[SevenNet-l3i5 (machine-learned potential)] cadmium magnesium aluminum oxide (CdMgAl4O8) [F-43m]: E_form = -2.69 eV/atom
[HSE06@PBE] AlB2N3 [C2/m], at 1.5 GPa: calculated Eg = 4.37 eV
[GGA-PBEsol] potassium lanthanum scandium telluride (K2LaScTe4) [C2/m]: calculated Eg = 1.00 eV
[PET-MAD-S 1.6+D3(BJ) (machine-learned potential)] wurtzite aluminum monophosphide: volume per atom = 20.3 Å^3/atom
[GGA-PBEsol] tantalum niobium nitride (Ta2NbN3) [Pmc2_1] (remark: doubtful: it includes the strain energy of another functional's geometry): E_form = -1.36 eV/atom
[SevenNet-0 (machine-learned potential)] vanadium(IV) sulfide, two-dimensional crystal (remark: without LO-TO splitting): highest-frequency Γ mode without LO–TO splitting = 347 1/cm
[GGA-PBE] Re2FeCu intermetallic [Pmm2], -3.6% axial strain along [001] at fixed cross-section: mean nearest-neighbor separation = 2.609 Å, shortest center-to-vertex distance in the Cu coordination polyhedron = 2.605 Å, d_max from Cu to its first coordination shell = 2.669 Å
[CHGNet 0.3.0 (machine-learned potential)] In2CuGeO6 [P-6m2], biaxial ε∥ = -3%, (11-20) plane: total energy per atom referenced to zero strain = 2.382 meV/atom, average in-plane normal stress (+ tensile, − compressive) = -2.727 GPa
[rSCAN] NiPtGeSi [P4mm]: calculated Eg = 0.00 eV
[GGA-PBE] ScLuSi2O7 [C2], -2.25% axial strain along [100] at fixed cross-section: calculated minimum direct band gap = 4.867 eV
[GGA-PBEsol] alpha-PbF2 [Pnma], +3.6% biaxial strain in the (001) plane, other dimensions held: calculated minimum direct band gap = 4.460 eV; vs lab value: unstrained PbF2 (Fm-3m): band gap 5.84 eV (298 K, reflectance)
[MACE-MPA-0 (machine-learned potential)] Hf4CoCu intermetallic [C2/m], uniaxially strained by -0.75% along [010]: total energy per atom referenced to zero strain = 0.480 meV/atom, uniaxial stress (tension positive) = -1.124 GPa
[GGA-PBEsol] Fe5Co4Ni intermetallic [R-3m], biaxial ε∥ = +2.25%, (0001) plane: strain along the (0001) plane normal = -1.188 %
[GGA-PBE] cesium copper indium iodide (Cs2CuInI6) [Fm-3m], at 4 GPa: a-axis lattice constant = 11.24 Å, ρ_calc = 5.633 g/cm3, mean nearest-neighbor separation = 2.990 Å, shortest center-to-vertex distance in the Cu coordination polyhedron = 2.721 Å, d_max from Cu to its first coordination shell = 2.721 Å, volume change = -13.12 %
[r²SCAN] defect chalcopyrite zinc aluminum selenide, uniaxially strained by -2% along [001]: harmonic mean of the directional hole effective masses = 0.467 m₀, total energy per atom referenced to zero strain = 1.306 meV/atom, uniaxial stress (tension positive) = -0.845 GPa
[PET-OMat-S (machine-learned potential)] In2GeGa2Te5 [R3m]: volume per atom = 28.4 Å^3/atom
[GGA-PBE] gadolinium nickel aluminum oxide (Gd2NiAlO6) [P4/mmm], at 4.5 GPa: volume per atom = 10.3 Å^3/atom
[PET-OMAD-S (machine-learned potential)] KAlO2 [Fd-3m]: volume per atom = 16.1 Å^3/atom; vs lab value: KAlO2 (Pbca): volume 14.35 Å³/atom (300 K, diffraction)
[DFT-LDA] MnPd intermetallic [Pm-3m], constrained to the MnHg lattice: DOS near EF (about ±0.4 eV) = 0.631 states/eV per atom, max. atomic spin moment ms = 4.134 μ_B; vs lab value: unstrained MnPd (P4/mmm): ordered moment 4.4 μB (for Mn, neutron diffraction)
[GGA-PBE] Ag5CuSn2 [Pm]: E_form = 0.01 eV/atom
[PET-OMat-S (machine-learned potential)] SnGe2Si [Cm]: volume per atom = 25.8 Å^3/atom
[AM05] lead tin telluride (Pb3SnTe4) [P4/mmm]: average electron effective mass = 0.12 m₀
[PET-MAD-S 1.6 (machine-learned potential)] PbSiGe2 [P3m1], -0.75% biaxial strain in the (0001) plane: total energy per atom referenced to zero strain = 1.075 meV/atom, average in-plane normal stress (+ tensile, − compressive) = -0.871 GPa
[WC] 4H-carborundum: volume per atom = 10.4 Å^3/atom; vs lab value: SiC (R3m): volume 10.36 Å³/atom (diffraction)